Calculated properties

formula & space group & system & method & remark & result & expt. \\
\hline
orthorhombic SrCaMgAsBi & #36 & - & DD-RSH-CAM & - & calculated E$_g$ 1.26 eV & - \\
trigonal ordered In$_{0.5}$Al$_{0.5}$P & #156 & at p = 2 GPa & GFN1-xTB (tight binding) & without LO-TO splitting & highest Γ-point phonon frequency 390 cm⁻¹ & - \\
KSnSb & P3m1 & on the lattice of RbSnSb & DFT-LDA & - & calculated E$_g$ 0.19 eV & unstrained KSnSb (P63mc): optical gap = 0.54 eV (from a Tauc plot for an indirect gap, at an unstated temperature, by diffuse reflectance) \\
rhombohedral ordered Sn$_{0.375}$Ge$_{0.625}$ & #160 & - & r2SCAN-L & - & density of electronic states g(E) within roughly 0.2 eV on either side of the Fermi level 0.099 states/eV per atom & - \\
WAl5 & R32 & - & AM05 & without LO-TO splitting & highest Γ-point phonon frequency 420 cm⁻¹ & - \\
CuAgCdGeS2Te2 & C2 & - & hybrid DFT (HSE06) & doubtful & harmonic mean of the directional hole effective masses 0.476 m0 & - \\
gamma-MoC & P-6m2 & +2% biaxial strain in the (0001) plane & TM & - & average volume per atom 10.6 A^3/atom & - \\
rhombohedral Sr$_3$La$_4$O$_9$ & #155 & - & DFT (PBEsol) & - & average volume per atom 18.2 A^3/atom & - \\
rhombohedral ordered CoPSe$_{0.25}$S$_{0.75}$ & #146 & - & DFT (r2SCAN) & - & conduction-band effective mass 3.32 m0 & - \\
hexagonal Pd2Ge & P-62m & - & DFT (r2SCAN) & - & lowest zone-center optical phonon frequency (negative if imaginary) 55.35 cm⁻¹ & - \\
trigonal ordered Rb$_{0.5}$K$_{0.5}$AgTe & #164 & - & hybrid DFT (HSE06) & - & calculated smallest direct gap 1.303 eV & - \\
rhombohedral Cs$_3$TlF$_4$ & #160 & (0001) biaxial strain, ε = +1% & GW (G₀W₀@r2SCAN) & - & calculated smallest direct gap 7.309 eV & - \\
orthorhombic MgZr$_3$ & #63 & - & optB88-vdW & - & E$_f$ 0.06 eV per atom & - \\
monoclinic TaNS & #12 & - & r2SCAN+D3(BJ)-ATM & - & lowest zone-center optical phonon frequency (negative if imaginary) 21.76 cm⁻¹; average high-frequency dielectric constant 7.364; n$_∞$ (orientational average) 2.714 & - \\
Sr5Al & R32 & - & MACE-MPA-0 (machine-learned potential) & without LO-TO splitting & highest Γ-point phonon frequency 128 cm⁻¹ & - \\
CdHg2ZnTe2S2 & Amm2 & - & Stillinger-Weber (force field) & - & average volume per atom 27.6 A^3/atom & - \\